{"formula": "trigonal Hf2 S3 Se3 Zr1", "sg": "#156", "xc": "r2SCAN+D3(BJ)", "volume [Å³ per atom]": 23.8}
{"formula": "alpha-Sn", "lab value": "volume = 34.19 Å³/atom (diffraction)", "xc": "DFT-LDA", "volume [Å³ per atom]": 33.6}
{"formula": "orthorhombic Al4 P1 Sb3", "sg": "#25", "xc": "PET-OMAD-S (machine-learned potential)", "volume [Å³ per atom]": 26.6}
{"formula": "monoclinic Rh1 Si1", "sg": "#14", "case": "-0.5% equibiaxial strain in (100)", "lab value": "unstrained Rh1 Si1 (P21/c): volume = 13.04 Å³/atom (diffraction)", "xc": "PET-OMAD-S (machine-learned potential)", "volume [Å³ per atom]": 12.9}
{"formula": "cubic Ba2 O6 Ru1 Ta1", "sg": "#225", "xc": "MACE-MPA-0 (machine-learned potential)", "volume [Å³ per atom]": 13.8}
{"formula": "monoclinic Mg1 O3 Zn2", "sg": "#9", "xc": "MACE-MPA-0 (machine-learned potential)", "volume [Å³ per atom]": 12.3}
{"formula": "tetragonal Co2 Fe5 Ni2 Pd1", "sg": "#123", "case": "P = 4 GPa", "xc": "GGA-PBE", "volume [Å³ per atom]": 11.8}
{"formula": "tetragonal Fe1 O6 Sr2 Ta1", "sg": "#123", "case": "under uniaxial strain of +1% in the [100] direction", "lab value": "unstrained Fe1 O6 Sr2 Ta1 (P21/c): volume = 12.57 Å³/atom (diffraction)", "xc": "MACE-MPA-0 (machine-learned potential)", "volume [Å³ per atom]": 13.2}
{"formula": "monoclinic Nb1 Se4 V1", "sg": "#14", "xc": "GGA-PBEsol", "volume [Å³ per atom]": 19.9}
{"formula": "trigonal Al1 As6 Ga5", "sg": "#156", "xc": "PET-OMAD-S (machine-learned potential)", "volume [Å³ per atom]": 22.8}
{"formula": "rhombohedral Mg1 O2 Zn1", "sg": "#166", "case": "under uniaxial strain of -2.4% in the [1-100] direction", "xc": "rigid-ion Morse (force field)", "volume [Å³ per atom]": 9.2}
{"formula": "monoclinic Li1 Nb1 O3", "sg": "#12", "lab value": "Li1 Nb1 O3 (R3c): volume = 10.63 Å³/atom (293 K, diffraction)", "xc": "PET-OMat-S (machine-learned potential)", "volume [Å³ per atom]": 13.0}